When Te in Pm-3m is calculated with SevenNet-l3i5 (machine-learned potential), the volume is 32.7 Å³/atom. In the lab, Te (P3121) shows a volume of 33.94 Å³/atom (diffraction).
When the C<sub>3</sub>NbTa<sub>2</sub> (001) surface in I4/mmm (d<sub>slab</sub> = 13.5 Å) is calculated with GGA-PBE, the density of states within about 0.2 eV of the Fermi level is 0.306 states/eV per atom.